Calculated properties

langasite-type Sr<sub>3</sub>Ga<sub>3</sub>TaSi<sub>2</sub>O<sub>14</sub> by PBEsol → electronic permittivity 3.49
wurtzite GaN by r²SCAN+rVV10 → volume 11.3 Å³ per atom [experimental value: volume = 11.52 Å³/atom (diffraction)]